Computed values

DFT-PBEsol predicts that ordered InP0.5As0.5 (space group P-4m2) has a volume per atom of 26.7 A^3/atom. GFN1-xTB (tight binding) gives fluorite-type NiSi2 (at 20 GPa) a volume per atom of 12.9 A^3/atom. Experiment gives NiSi2 (Fm-3m) at ambient pressure a volume of 13.17 Å³/atom (diffraction). DFT-PBE predicts that α-Ta has a volume per atom of 18.3 A^3/atom. Experimentally, Ta (Im-3m) has a volume of 18.06 Å³/atom (diffraction). DFT (LDA) predicts that Cr3Si-type V3Au has a volume per atom of 13.6 A^3/atom. As measured, V3Au (Pm-3m) has a volume of 15.57 Å³/atom (diffraction).